Simulation summary

hexagonal Hf3Ti7Ga3Sb3 [P-62m, no. 189] / rev-vdW-DF2 / average DOS within approximately ±0.4 eV of the Fermi level: 0.786 states/eV per atom
monoclinic Cd4Hg2Se5Te [Cm, no. 8], neutral missing Se atom (V_Se) (site 3 of 5), 36-atom supercell / HISS+SOC / calculated largest energy gap near the Fermi level: 1.302 eV / calculated energy gap between occupied and unoccupied states: 1.302 eV
cubic HfIrSn [F-43m, no. 216] / mBEEF (remark: doubtful: it includes the strain energy of another functional's geometry) / E_f: -0.8 eV/atom
triclinic Ru3Ir2Cu2Al3 [P-1, no. 2] / HSE / average DOS within approximately ±0.4 eV of the Fermi level: 0.614 states/eV per atom
tetragonal RhCo2Pt [I-4m2, no. 119], (100) face, slab thickness = 5.5 Å / HISS / work function: 4.5 eV
ZrAuGa [P3m1], neutral Au-on-Zr antisite, 54-atom cell, from the pure elements / HSE (remark: doubtful: it includes the strain energy of another functional's geometry) / formation energy: 2.6 eV
La5GaTe8 [I-4], neutral Te vacancy (site 1 of 2), 28-atom cell / GGA-PBEsol / average outward movement of the atoms coordinating the defect site: 0.020 Å / largest host-atom relaxation distance: 0.464 Å
tetragonal calcium fluoride [P42/mnm, no. 136] / GGA-PBEsol / Hill-averaged shear modulus GH: 23.80 GPa / E_Hill: 64.06 GPa / c11: 77.02 GPa / c12: 66.12 GPa / c13: 52.23 GPa / c33: 139.6 GPa [lab value: CaF2 (Fm-3m): Young's modulus 111 GPa (polycrystal); CaF2 (fluorite, Fm-3m): shear modulus 42.4 GPa (298 K, Voigt-Reuss-Hill average)]
W2MoN3 [P-6m2], neutral N interstitial, 24-atom cell / GGA-PBEsol / average DOS within approximately ±0.4 eV of the Fermi level: 0.401 states/eV per atom
tetragonal W3Cr2 [P4/mmm, no. 123], (110) face, slab thickness = 4.3 Å / HSE / average DOS within approximately ±0.2 eV of the Fermi level: 0.723 states/eV per atom
orthorhombic Cd2ZnS2Te [Imm2, no. 44], (010) face, slab thickness = 8.4 Å / DFT-LDA (remark: doubtful: it includes the strain energy of another functional's geometry) / surface energy γ: 0.5 J/m^2
TiSn2TaS8 [P2/m], sheet, 1 layer / optPBE-vdW (remark: doubtful: the cells may differ in a second way, such as a distortion that only some of them made, so their differences needn't come from the stated change) / average DOS within approximately ±0.2 eV of the Fermi level: 0.215 states/eV per atom
V2MoAu [P4/mmm] / GGA-PBEsol / average volume per atom: 15 Å^3/atom
hexagonal sodium peroxide [P63/mmc, no. 194] / r2SCAN+D4 / average volume per atom: 12 Å^3/atom [lab value: NaO (P-62m): volume 12.40 Å³/atom (diffraction)]
orthorhombic cesium lead iodide dibromide [Pmn21, no. 31] / HSE / mixing enthalpy with respect to Pnma CsPbBr3 and Pnma CsPbI3: 8.580 meV/atom
triclinic Pd13B2 [P-1, no. 2], C replacing B (C_B), 1/4 substitution / r2SCAN+SOC (remark: doubtful: it includes the strain energy of another functional's geometry) / substitutional energy: 1.6 eV
orthorhombic WAs [Cmcm, no. 63] / TPSS (remark: doubtful: it includes the strain energy of another functional's geometry) / E_f: 0.2 eV/atom
Cu2BiSbS2F4 [Amm2] / vdW-DF-cx (remark: doubtful: it relaxed to a cell whose proportions differ from the given one's by over 8%) / average volume per atom: 17 Å^3/atom
wurtzite ZnSe [P63mc], Sn substituting for Se, 1 in 18 / r²SCAN / net μ_spin per cell: 2 μ_B / maximum spin magnetic moment on a single atom: 0.361 μ_B
monoclinic Ru4NiSi5 [C2/m, no. 12], (100) face, slab thickness = 17.6 Å / GGA-PBEsol / average DOS within approximately ±0.2 eV of the Fermi level: 0.511 states/eV per atom
monoclinic Mg3Al2GeO8 [Cm, no. 8], neutral Al-on-Mg antisite (Al_Mg) (site 3 of 3), 28-atom supercell / HSE / calculated largest energy gap near the Fermi level: 3.842 eV / calculated energy gap between occupied and unoccupied states: 0.000 eV
monoclinic CdZn6S7 [C2, no. 5], neutral interstitial Cu atom (Cu_i), 28-atom supercell / HSE / calculated largest energy gap near the Fermi level: 2.616 eV / calculated energy gap between occupied and unoccupied states: 0.000 eV
orthorhombic TiAl2 [Pmmn, no. 59], (010) face, slab thickness = 3.7 Å / r²SCAN / surface energy γ: 1.6 J/m^2
rhombohedral ScCu4P2 [R-3m, no. 166], (11-20) face, slab thickness = 7.8 Å / DFT-LDA / average DOS within approximately ±0.2 eV of the Fermi level: 0.232 states/eV per atom
D022 MoNi3 [I4/mmm, no. 139], (100) face, slab thickness = 5.3 Å / HISS / calculated energy gap: 0.0 eV
monoclinic Zr4AsS5 [C2/m, no. 12] / SevenNet-0 (machine-learned potential) / θD from the mean sound velocity: 291.8 K
Ca2IrB [R3m], Al substituting for B, 1 in 13 / GGA-PBEsol / average DOS within approximately ±0.4 eV of the Fermi level: 0.575 states/eV per atom
LaAu2ZnAl, (100)-oriented film, approximately 8 Å thick, with Si on the outermost Al sites / GGA-PBEsol / avg. NN distance rNN: 2.625 Å / geometric thickness (center to center of the outermost atoms): 6.256 Å / shortest interatomic distance between a substituted site and the remainder of the film: 2.409 Å
hexagonal Sc4CuC2Sb [P-6m2, no. 187], Sn replacing Sb (Sn_Sb), 1/4 substitution / r²SCAN (remark: doubtful: the cells may differ in a second way, such as a distortion that only some of them made, so their differences needn't come from the stated change) / average DOS within approximately ±0.4 eV of the Fermi level: 0.472 states/eV per atom
trigonal MnFeCoNi [P3m1, no. 156], (11-20) face, slab thickness = 6.1 Å / HSE / calculated energy gap: 0.0 eV
monoclinic Ag2Te2Se [C2/m, no. 12], (100) face, slab thickness = 3.5 Å / HSE / average DOS within approximately ±0.2 eV of the Fermi level: 0.419 states/eV per atom
WMoSSe3, neutral missing Se atom (V_Se) (site 2 of 3) in a sheet, 36-atom supercell / r2SCAN-L (remark: doubtful) / ionization potential (IP): 5.6 eV